Crystal & Symmetry & Case & measured & Method & Remark & Result \\
\hline
tetragonal BaCrO$_2$ & P4/mmm, No. 123 & -3% (001) biaxial strain & - & DFT-PBE & - & net spin moment 0.0 μB per atom \\
rhombohedral GaAlO$_3$ & R3m, No. 160 & using the InAlO$_3$ cell parameters & - & MACE-MPA-0 (machine-learned potential) & without LO-TO splitting & highest phonon wavenumber at q = 0 (without LO–TO splitting) 537 cm-1 \\
orthorhombic HfZr$_2$NbO$_8$ & Pmm2, No. 25 & - & - & PET-OMat-S (machine-learned potential) & without LO-TO splitting & highest phonon wavenumber at q = 0 (without LO–TO splitting) 656 cm-1 \\
monoclinic ZrMo$_2$IrSi$_4$ & Pm, No. 6 & - & - & DFT-PBEsol & - & net spin moment 0.1 μB per atom \\
monoclinic Fe$_2$CoNi & P2/m, No. 10 & - & - & EAM (force field) & - & Hill shear modulus 47.06 GPa; aggregate Young's modulus Y (VRH) 127.7 GPa; polycrystalline Poisson's ratio ν (Hill average) 0.356; polycrystalline longitudinal elastic wave velocity v$_l$ 4.994 km s⁻¹; transverse acoustic velocity v$_T$ in polycrystalline form 2.359 km s⁻¹; Θ$_D$ (elastic) 352.6 K \\
tetragonal ordered PbHf$_{0.5}$Ti$_{0.5}$O$_3$ & P4mm, No. 99 & - & - & PBE0 & - & computed energy band gap 3.6 eV \\
rock-salt yttrium monosulfide & Fm$\bar{3}$m, No. 225 & - & volume = 20.65 Å³/atom (diffraction) & WC & - & mean atomic volume 20 Å³ per atom \\
L10 NiFe & P4/mmm, No. 123 & relaxed from P4/mmm & Fe0.5Ni0.5 (alloy, Fm-3m): saturation moment per atom = 1.56 μB (single crystal, 300 K, disordered, volume magnetization) & DFT-PBE & - & net spin moment 1.6 μB per atom \\
hexagonal ordered W$_{0.5}$Mo$_{0.5}$S$_2$ & P$\bar{6}$m2, No. 187 & +0.5% (0001) biaxial strain & - & PBE+D3(BJ) & - & lattice strain perpendicular to the (0001) planes -0.163 % \\
rhombohedral ScGaZnO$_4$ & R3m, No. 160 & - & - & DFT-r2SCAN & - & computed energy band gap 2.7 eV \\
CdCl2-type NiCl2 & R-3m & +2% biaxial strain in the (0001) plane, other dimensions held & unstrained NiCl2 (R-3m): band gap = 4.7 eV (single crystal, 100 K, photoconductivity) & DFT (LDA) & - & computed energy band gap 0.7 eV \\
tetragonal BeMg$_3$O$_4$ & I$\bar{4}$2m, No. 121 & - & - & WC & doubtful & orientationally averaged effective hole mass (harmonic average) 1.008 m0 \\
rhombohedral ordered InTe$_{0.5}$Se$_{0.5}$ & R3m, No. 160 & - & - & PET-OMat-S+D3(BJ) (machine-learned potential) & - & elastic stiffness c44 11.15 GPa; polycrystalline Poisson's ratio ν (Hill average) 0.261 \\
ordered Cd$_{0.5}$Zn$_{0.5}$Br$_2$ & - & two-dimensional structure & - & DFT-PBEsol & - & average in-plane Young's modulus of the sheet 30.30 N/m \\
Li2VSe2 & P-4m2 & - & - & PET-OMat-S (machine-learned potential) & - & E$_f$ -0.8 eV per atom \\
rhombohedral ordered Cd$_{0.5}$Zn$_{0.5}$SnO$_3$ & R3, No. 146 & R3 atomic arrangement with 100% mixed pairs & - & r2SCAN+rVV10 & - & energy per atom referenced to the R3-ordered phase with 46% unlike pairs -1.384 meV/atom \\
tetragonal NaBaV$_2$O$_6$ & P4/mmm, No. 123 & - & - & PBE+U & - & net spin moment 0.1 μB per atom \\
orthorhombic Ba$_3$Ti$_2$SnO$_9$ & Cmmm, No. 65 & -1% (001) biaxial strain & - & DFT-r2SCAN & - & effective mass of electrons 1.97 m0 \\
Ga2AlPAs2 & Imm2 & -1% biaxial strain in the (001) plane & - & DFT-PBE & - & mean atomic volume 22 Å³ per atom \\
orthorhombic CsYCdSe$_3$ & Cmcm, No. 63 & +1.2% shear deformation between [010] and [001] & - & DFT-PBEsol & - & effective mass of electrons 0.24 m0 \\
hexagonal CaPd$_5$ & P6/mmm, No. 191 & -0.8% (0001) biaxial strain & - & DFT-PBE & - & density of states within about 0.2 eV of the Fermi energy 0.926 states/eV per atom; strain energy per atom 1.506 meV/atom; average of the two in-plane principal stresses (tension taken as positive) -1.645 GPa \\
Y3TiN4 & Pm-3m & - & - & DFT-PBEsol & - & mean atomic volume 13 Å³ per atom \\
rhombohedral TaNb$_3$VN$_5$ & R3m, No. 160 & external pressure of 6 GPa & - & TPSS & - & computed energy band gap 0.0 eV \\
orthorhombic TiW & Cmmm, No. 65 & uniaxial strain ∥ [010]: -1.5% & - & EAM (force field) & - & mean atomic volume 17 Å³ per atom \\